DFT results

Formula, Symmetry, System, expt., Method, Remark, Result
phosphorus triiodide, P6₃, -, -, LDA, -, elastic stiffness c13 16.06 GPa; elastic stiffness c33 34.65 GPa; elastic stiffness c44 15.72 GPa; polycrystalline Poisson's ratio ν (Hill average) 0.251
B2 ruthenium aluminide, Pm3̄m, "(111) plane strained biaxially by +1%, remaining dimensions unchanged", -, PBEsol, -, average nearest-neighbor distance 2.578 Å; minimum first-shell distance around Ru 2.578 Å; first-shell Ru bond distance (max.) 2.601 Å
F₅MnOV, P3₁, -, -, PBE+U, -, maximum spin magnetic moment on a single atom 4.630 μ_B
Pb₄SSe₂Te, R3m, "(0001) plane strained biaxially by +1%, remaining dimensions unchanged", -, PBE, doubtful, average electron effective mass 0.14 m_e
Mg4As2S, P3m1, P3m1 order with 25% unlike pairs, -, PBEsol, -, mass density 2.503 g/cm3; average nearest-neighbor distance 2.501 Å; lattice parameter a 4.413 Å; lattice parameter c 21.95 Å
HNaO₇P₂Zn, P1̄, -3% [100] uniaxial strain, -, PBE, -, first-shell Na bond distance (max.) 2.864 Å; strain averaged over the two transverse directions 1.377 %
AgF₆GaNi, P3̄1c, -, -, PBE+U, -, maximum spin magnetic moment on a single atom 1.850 μ_B
BiSbTe₃, Pmc2₁, (001) in-plane biaxial strain of +1.6%, -, PBE+D3(BJ), -, average electron effective mass 0.10 m_e
AuFeTe₂, Cm, +3% [100] uniaxial strain, -, PBEsol, -, mean atomic volume 27.0 Å^3/atom
CaPt₅, P6/mmm, -, -, PBE, -, E_form -0.53 eV atom⁻¹
AlGa₂N₃, P3m1, -, -, LDA, -, VRH shear modulus G 114.9 GPa; modulus of elasticity (Hill average) 290.5 GPa; elastic stiffness c11 396.1 GPa; elastic stiffness c12 127.7 GPa; elastic stiffness c13 92.85 GPa
SrZrO3, Imma, -, SrZrO3 (Pnma): volume 13.79 Å³/atom (diffraction), PBE, -, mean atomic volume 14.3 Å^3/atom
F₂Ge₂O, C2/m, -, -, r2SCAN+rVV10, -, calculated energy gap 3.42 eV
LaAuCdCu, F-43m, -, -, PBE, -, density of electronic states g(E) within roughly 0.2 eV on either side of the Fermi level 0.876 states/eV per atom; mean Fermi velocity ⟨vF⟩ 4.583 10⁵ m/s
Co₇Rh₃, P3m1, (0001) in-plane biaxial strain of +2%, -, PBEsol, -, density of electronic states g(E) within roughly 0.2 eV on either side of the Fermi level 1.136 states/eV per atom; spin polarization P close to the Fermi level -22.36 %; maximum spin magnetic moment on a single atom 1.772 μ_B; mean in-plane normal stress in the tension-positive convention 9.395 GPa
GeTa4C4Sn, P3m1, -, -, AM05, doubtful: it includes the strain energy of another functional's geometry, E_form 0.20 eV atom⁻¹
LaYLu2O6, P4/mmm, -, -, PBE, -, average electron effective mass 0.69 m_e
CuNaSe, P4/nmm, -, volume 19.11 Å³/atom (diffraction), r2SCAN+rVV10, -, mean atomic volume 18.4 Å^3/atom
MnRuV₂, P4/mmm, -, -, SevenNet-l3i5 (machine-learned potential), without LO-TO splitting, highest Γ-point phonon frequency 308 cm^-1
Co₆NbTa, P4/mmm, -, -, RPBE, -, density of electronic states g(E) within roughly 0.2 eV on either side of the Fermi level 0.968 states/eV per atom
selenium, P3₁21, -, smallest direct gap 1.95 eV (at an unstated temperature), LDA, -, calculated min. direct gap 0.232 eV
Ga₆NaSr, P4/mmm, -, -, MACE-MPA-0 (machine-learned potential), without LO-TO splitting, highest Γ-point phonon frequency 220 cm^-1
Au₂In, I4/mmm, -, -, LDA, doubtful, mean Fermi velocity ⟨vF⟩ 11.26 10⁵ m/s
HgS₅Zn₄, R3m, -, -, PBEsol, -, mean atomic volume 20.4 Å^3/atom
Al₂LuO₆Y, P4/mmm, lattice fixed to that of LaYAl₂O₆, -, PBE, -, average nearest-neighbor distance 2.035 Å; average Lu-site bond length (12 nearest neighbors) 2.656 Å
bcc scandium, -, -, "Sc (α, P63/mmc): shear modulus 29.7 GPa, Young's modulus 74.4 GPa (300 K)", AM05, -, density of electronic states g(E) within roughly 0.2 eV on either side of the Fermi level 2.495 states/eV per atom; mean Fermi velocity ⟨vF⟩ 2.342 10⁵ m/s; VRH shear modulus G 13.29 GPa; modulus of elasticity (Hill average) 37.05 GPa; elastic stiffness c11 60.44 GPa; elastic stiffness c12 57.12 GPa
MoS₄W, P6̄m2, -, -, LDA, -, E_form -1.06 eV atom⁻¹
BiSbS3, -, sheet, -, HSE06@PBE, -, calculated min. direct gap 2.248 eV
GeCr2SiS6, R3, -, -, revPBE, not the ground state, directional harmonic mean hole mass ⟨1/mh*⟩⁻¹ 2.190 m_e; maximum spin magnetic moment on a single atom 2.768 μ_B
CHf₂NZr, R3m, (0001) in-plane biaxial strain of -1.5%, -, PET-MAD-S 1.6 (machine-learned potential), -, mean atomic volume 14.4 Å^3/atom
kyanite (Al₂O₅Si), -, 1.5 GPa, Al2O5Si (P-1) at ambient pressure: volume 9.14 Å³/atom (diffraction), rigid-ion Morse (force field), -, mean atomic volume 9.0 Å^3/atom
AlIn₄P₅, R3m, -1% [0001] uniaxial strain, -, PBEsol, -, mean atomic volume 24.2 Å^3/atom